Simulation summary

As measured, TiO2 (phase not stated) has an electron affinity of 4.1 eV (from conduction band minimum versus vacuum).
Task: estimate the LDA result for the (010) surface of TiO2 [Pnma] (7.4 Å film).
Answer: CBM depth below vacuum 4.7 eV

Task: estimate the SevenNet-0 (machine-learned potential) result for Bi<sub>Te</sub> in rock salt lead(II) telluride [No. 225] (1/16 substitution).
Answer: substitution energy 1.1 eV

Q: What does r²SCAN give for the (11-20) face of ordered Ta<sub>0.5</sub>Nb<sub>0.5</sub>C [No. 187] (11.0 Å slab)?
A: The work function φ is 3.9 eV.

Task: estimate the LDA result for the (100) surface of Cd2ZnS2Se [I-4m2] (8.1 Å film).
Answer: calculated lowest direct band-gap energy E<sub>dir</sub> 1.427 eV

Q: What does PBEsol give for the (11-20) face of WC-type niobium mononitride (4.4 Å slab) (remark: doubtful: it includes the strain energy of another functional's geometry)?
A: The E<sub>surf</sub> is 3.2 J/m^2.

As measured, KBiS2 (R-3m) has a volume of 27.18 Å³/atom (293 K, diffraction).
Q: What does PBE give for KBiS2 [R-3m]?
A: The cell volume per atom is 28 Å^3/atom.

Q: What does PBEsol give for FeCo<sub>2</sub>Pt [No. 47]?
A: The a-axis lattice constant is 2.607 Å, the unit cell dimension b is 3.521 Å, the c-axis lattice parameter is 5.190 Å, the theoretical density is 12.86 g/cm^3, the average distance from each atom to its closest neighbor is 2.471 Å and the minimum interatomic distance is 2.396 Å.

Task: estimate the PET-OMAD-S (machine-learned potential) result for neutral V<sub>Te</sub> (3-fold site) in ordered Sb<sub>2</sub>Se<sub>1.5</sub>Te<sub>1.5</sub> [No. 2] (30-atom simulation cell, with respect to the elemental phases) (remark: doubtful: it includes the strain energy of another functional's geometry).
Answer: formation energy 1.3 eV

Task: estimate the PBE result for ZrSi2N4 [I-42d].
Answer: ε<sub>∞</sub> (isotropic average) 6.818, mean long-wavelength refractive index 2.611 and birefringence Δn (n<sub>e</sub> − n<sub>o</sub>) -0.144

Experiment gives Sr (phase not stated) a work function of 2.59 eV (polycrystal, not well substantiated, thermionic).
Q: What does PBEsol give for the (110) face of bcc strontium (6.6 Å slab)?
A: The work function φ is 2.5 eV.

Task: estimate the rev-vdW-DF2 result for neutral C<sub>i</sub> in graphite (carbon) [No. 194] (36-site supercell).
Answer: largest displacement of a host atom 0.759 Å

Task: estimate the LDA result for Br substituting for S (next to 3 Mo) in ZrMoS4 [P-6m2] (1 in 16) (remark: doubtful).
Answer: density of electronic states g(E) within roughly 0.4 eV on either side of the Fermi level 0.263 states/eV per atom

Task: estimate the PBE result for a neutral Nb vacancy in Li2SrNb2O7 [Cmcm] (24-atom cell, from the pure elements).
Answer: formation energy 16.5 eV

Task: estimate the GLLB-SC result for ordered In<sub>0.5</sub>Al<sub>0.5</sub>Sb [No. 156].
Answer: calculated lowest direct band-gap energy E<sub>dir</sub> 0.768 eV

Task: estimate the PBEsol result for the (100) surface of GaAl4P5 [Imm2] (3.9 Å film).
Answer: CBM depth below vacuum 3.8 eV

Task: estimate the r2SCAN+SOC result for Hf substituting for Y in YScCo4B4 [P4/mmm] (1 in 4).
Answer: density of electronic states g(E) within roughly 0.4 eV on either side of the Fermi level 0.425 states/eV per atom

Task: estimate the LDA result for the (010) surface of Fe3Co [Cmmm] (6.0 Å film) (remark: doubtful: it includes the strain energy of another functional's geometry).
Answer: E<sub>surf</sub> 2.9 J/m^2

Task: estimate the HSE06 result for the (11-20) face of B<sub>2</sub>NP [No. 156] (5.8 Å slab).
Answer: calculated E<sub>g</sub> 1.7 eV

Q: What does LDA give for a 2D sheet of vanadium tetrafluoride (VF<sub>4</sub>) [No. 14] (layer count 1)?
A: The calculated E<sub>g</sub> is 0.4 eV.

Q: What does PBEsol give for the (11-20) face of PtPdNi<sub>2</sub>Si<sub>2</sub> [No. 156] (5.8 Å slab)?
A: The density of electronic states g(E) within roughly 0.2 eV on either side of the Fermi level is 0.529 states/eV per atom.

Task: estimate the PBE+D3(BJ) result for In<sub>3</sub>Se<sub>2</sub>S [No. 8].
Answer: electron band mass 0.09 m0

Task: estimate the PBE+D3(BJ) result for a neutral As vacancy in PdAs2 [I4/mmm] (27-atom cell).
Answer: avg. 1NN radial relaxation around the defect (+ outward, − inward) -0.077 Å and largest displacement of a host atom 0.157 Å

Task: estimate the PBE result for Fe<sub>Ga</sub> (next to 3 As and 1 P) in Ga<sub>6</sub>P<sub>3</sub>As<sub>2</sub>Sb [No. 156] (x_Fe = 16.7%) (remark: doubtful: the moment doesn't fit the electron count, so bands are partly filled on this k-mesh).
Answer: total spin moment per cell 3.326 Bohr magnetons and highest spin moment of any atom 2.806 Bohr magnetons

Task: estimate the LDA result for a sheet of MoSSe [Cm] (4 layers) (remark: doubtful).
Answer: ionization potential 5.4 eV

Task: estimate the LDA result for Ni<sub>2</sub>Cu<sub>5</sub> [No. 12].
Answer: cell volume per atom 11 Å^3/atom

Experiment gives Pt8In2As (P4/mmm) a = 3.987, c = 11.079 Å (tetragonal).
Q: What does r²SCAN give for Pt<sub>8</sub>In<sub>2</sub>As [No. 123]?
A: The a-axis lattice constant is 4.009 Å and the c-axis lattice parameter is 11.21 Å.

Q: What does PET-MAD-S 1.6 (machine-learned potential) give for the (100) surface of B-type Sc2O3 [C2/m] (4.3 Å film)?
A: The E<sub>surf</sub> is 1.4 J/m^2.

Task: estimate the MACE-MPA-0 (machine-learned potential) result for the (101) face of CuAl2-type chromium diantimonide (4.2 Å slab).
Answer: E<sub>surf</sub> 0.4 J/m^2

Q: What does PET-OMAD-S (machine-learned potential) give for arsenopyrite-type RuSbS?
A: The formation energy per atom is -0.5 eV/atom.

Task: estimate the r²SCAN result for yttrium orthoaluminate (YAlO<sub>3</sub>) [No. 155] (remark: doubtful).
Answer: directionally averaged hole effective mass (harmonic mean) 1.720 m0

Task: estimate the r²SCAN result for PbBiSbO3S3 [P1].
Answer: cell volume per atom 20 Å^3/atom

Task: estimate the PBE result for Ag substituting for Ni in NiCuAl3 [P3m1] (1 in 6).
Answer: a-axis lattice constant 4.143 Å, c-axis lattice parameter 4.957 Å, ⟨d<sub>NN</sub>⟩ (dopant site, 11-fold coordination) 2.679 Å and change in average atomic volume 2.386 %